Formula & Space group & System & Method & Remark & Result & experiment \\
\hline
Co$_2$PtNi & I4/mmm & under biaxial strain of -2% in the (100) plane & PBEsol+DMFT & - & maximum long-time d-shell magnetic moment in the paramagnetic phase 1.259 μ_B; largest instantaneous d-shell moment m$_{inst}$ 1.779 μ_B; quasiparticle mass enhancement 1/Z 2.938 & - \\
Mn$_2$CoIn & F$\bar{4}$3m & under biaxial strain of -1% in the (111) plane & r2SCAN & not the ground state; without LO-TO splitting & highest phonon wavenumber at q = 0 (without LO–TO splitting) 257 cm-1 & - \\
L10 FePt & P4/mmm & at 12 GPa & r2SCAN & - & atomic volume 13.2 Å3/atom & FePt (P4/mmm) at ambient pressure: volume = 13.80 Å³/atom (diffraction) \\
VRuPtAu & Pmmm & under biaxial strain of -1.5% in the (100) plane & PBEsol & - & calculated band gap 0.00 eV & - \\
TiPtSSe$_3$ & Pm & under biaxial strain of +1.5% in the (100) plane & optB88-vdW & - & atomic volume 22.0 Å3/atom & - \\
TeO2 & C2 & - & PBEsol & - & formation energy from the elements -1.02 eV per atom & TeO2 (P41212): formation enthalpy = -77.1 kcal/mol (298 K) \\
PtNiCuAl$_3$ & P4mm & - & HSEsol & - & density of states within about 0.2 eV of the Fermi energy 0.241 states/eV per atom & - \\
ordered Mg$_{0.5}$Cd$_{0.5}$GeAs$_2$ & I$\bar{4}$ & uniaxial strain ∥ [100]: -1% & mBJ & - & calculated smallest direct gap 1.137 eV & - \\
La$_2$Co$_2$Al & Immm & - & AM05 & - & density of states within about 0.2 eV of the Fermi energy 0.841 states/eV per atom & - \\
Pt$_2$Au$_3$ & R$\bar{3}$m & (0001) biaxial strain, ε$_∥$ = +2%, ε$_⊥$ = 0 & MACE-MPA-0 (machine-learned potential) & - & energy difference ΔE with respect to the unstrained lattice 15.94 meV per atom; mean biaxial stress (tension positive) 7.021 GPa & - \\
RbLiGeF$_6$ & P312 & strained +2.4% in shear between [0001] and [1$\bar{1}$00] & r2SCAN & - & mean nearest-neighbour distance 1.935 angstrom; distance from lithium to the closest atom in its first coordination shell 2.027 angstrom; longest Li bond length in the first coordination shell 2.033 angstrom & - \\
PdCu$_4$Sb & F$\bar{4}$3m & at 8 GPa & MACE-MPA-0 (machine-learned potential) & without LO-TO splitting & highest phonon wavenumber at q = 0 (without LO–TO splitting) 330 cm-1 & - \\
Ni$_2$CuAl & I4/mmm & under biaxial strain of -1% in the (001) plane & PBEsol & - & density of states within about 0.2 eV of the Fermi energy 0.350 states/eV per atom; Fermi velocity averaged over the Fermi surface 6.390 10⁵ m/s & - \\
HfOsCoGa & F$\bar{4}$3m & - & PBEsol & - & formation energy from the elements -0.43 eV per atom & - \\
ZrTaW$_2$Ge$_2$ & P4mm & - & HSE06 & without LO-TO splitting & highest phonon wavenumber at q = 0 (without LO–TO splitting) 270 cm-1 & - \\
Zr$_5$Ag & P4/mmm & - & PBEsol & - & density of states within about 0.2 eV of the Fermi energy 1.040 states/eV per atom; isotropic shear modulus μ (Hill approximation) 38.39 GPa; isotropic Young's modulus in the Voigt–Reuss–Hill (VRH) scheme 102.3 GPa; single-crystal elastic constant C11 156.1 GPa; single-crystal elastic constant C12 53.34 GPa; single-crystal elastic constant C13 91.17 GPa & - \\
Co2ZnSn & Fm-3m & +0.8% biaxial strain in the (110) plane & PET-OMat-S (machine-learned potential) & - & minimum optical phonon frequency ω$_{min}$ at the Γ point (imaginary modes negative) 162.7 cm-1 & - \\
B$_2$PAs & P$\bar{4}$m2 & at 16 GPa & PBEsol & doubtful & mean high-frequency relative permittivity 9.608; isotropically averaged refractive index n(λ → ∞) 3.100 & - \\
VRu$_3$ & Pm$\bar{3}$m & - & LDA & - & density of states within about 0.2 eV of the Fermi energy 1.110 states/eV per atom; Fermi velocity averaged over the Fermi surface 4.487 10⁵ m/s & - \\
ordered Co$_2$NiAl$_{0.5}$In$_{2.5}$ & I4/mmm & - & PET-OMat-S (machine-learned potential) & doubtful: the cell and its end members may not have kept one structure & ΔH$_{mix}$ relative to Co$_2$NiAl$_3$ (P4/mmm) and Co$_2$NiIn$_3$ (P4/mmm) 29.87 meV per atom & - \\
ordered Cs$_{1.5}$Rb$_{0.5}$S & P$\bar{4}$m2 & at 0.5 GPa & HSE06 & - & calculated smallest direct gap 2.913 eV & - \\
CsCuC2 & P42/mmc & +0.75% uniaxial strain along [110] & r2SCAN & - & atomic volume 28.0 Å3/atom & - \\
NbNiSn & F$\bar{4}$3m & - & HSE06 & - & minimum optical phonon frequency ω$_{min}$ at the Γ point (imaginary modes negative) 197.5 cm-1 & - \\
GaAl$_2$As$_2$Sb & Imm2 & (010) biaxial strain, ε$_∥$ = +3.6%, ε$_⊥$ = 0 & LDA & - & calculated smallest direct gap 0.588 eV & - \\
CsCdP & P6$_3$/mmc & - & r2SCAN & - & formation energy from the elements -0.46 eV per atom & - \\
ZrSn$_2$N$_4$ & R3m & - & PBEsol & doubtful & ε(0) 23.9 & - \\
B$_2$AsN & P$\bar{4}$m2 & - & SG4 & without LO-TO splitting & highest phonon wavenumber at q = 0 (without LO–TO splitting) 833 cm-1 & - \\
La$_3$RuZn$_2$ & P4/mmm & - & AM05 & doubtful: it includes the strain energy of another functional's geometry & formation energy from the elements -0.16 eV per atom & - \\
BaSrAlNbO$_6$ & F$\bar{4}$3m & - & PBEsol & - & isotropic shear modulus μ (Hill approximation) 108.4 GPa; isotropic Young's modulus in the Voigt–Reuss–Hill (VRH) scheme 270.0 GPa; highest Gamma-point phonon wavenumber of the calculated cell 794.2 cm-1; ν$_{VRH}$ 0.246; polycrystalline longitudinal sound velocity 7.309 km s⁻¹; transverse elastic wave velocity in the polycrystal 4.245 km s⁻¹ & - \\
Mo4N3 & I4/mmm & - & HSE06 & - & atomic volume 10.7 Å3/atom & - \\
Sn3STe2 & Cm & - & BEEF-vdW & - & directional harmonic mean hole mass ⟨1/m$_h$*⟩⁻¹ 0.144 m0 & - \\
LiSrP & P-6m2 & +2.4% biaxial strain in the (11-20) plane & sX-LDA & - & atomic volume 22.2 Å3/atom & - \\